Calculated properties

Compound  Space group  Functional  Volume per atom [Å³/atom]  measured
barium cuprate  P63/mmc, hexagonal  r²SCAN  21.9  -
Ba3UZrS6  R-3c, rhombohedral  r2SCAN+rVV10  26.7  -
Sc3Ir  Immm, orthorhombic  r²SCAN  20.3  -
Y4GaTe3  P2/c, monoclinic  r2SCAN+rVV10  28.5  -
ZrPd2Cd  Fm-3m  r²SCAN  17.6  -
Rb2NaAmF6  I4/m  r²SCAN  18.1  -
LaMgPd  P-62m, hexagonal  r²SCAN  24.0  -
NaIn(AsO4)F  C2/c, monoclinic  r²SCAN  13.4  -
Ti4GaC2Se  P-6m2  r²SCAN  13.5  -
Ti4InGa5  P4/m, tetragonal  r²SCAN  16.2  -
La2Pt4ZnAs3  P-4m2, tetragonal  r²SCAN  19.5  -
Co4SnSb12  Im-3  r²SCAN  22.4  -
CeNiSb2  P21/m, monoclinic  r²SCAN  23.7  -
Ni(AsF6)2  P-1, triclinic  r2SCAN+U+rVV10  11.6  -
PbNi2F9  C2, monoclinic  r2SCAN+U  12.6  -
RbCuPuCl5  C2/c, monoclinic  r2SCAN+rVV10  29.5  -
FeNi5Pd2  I4/mmm  r²SCAN  11.9  -
Ca4ZrPd5  P4/mmm  r²SCAN  21.1  -
WRh3  Pmmn, orthorhombic  r²SCAN  14.1  WRh3 (P63/mmc): volume 14.00 Å³/atom (diffraction)
La2YbPdPt2Sn3  Amm2, orthorhombic  r²SCAN  23.2  -
Sc4AuS2  Cmcm, orthorhombic  r²SCAN  19.7  -
Li2EuSiO4  I-42m  r²SCAN  11.1  -
CrPd3  I4/mmm, tetragonal  r²SCAN  14.7  -
Sc2MgRh3  P4/mmm  r²SCAN  15.9  -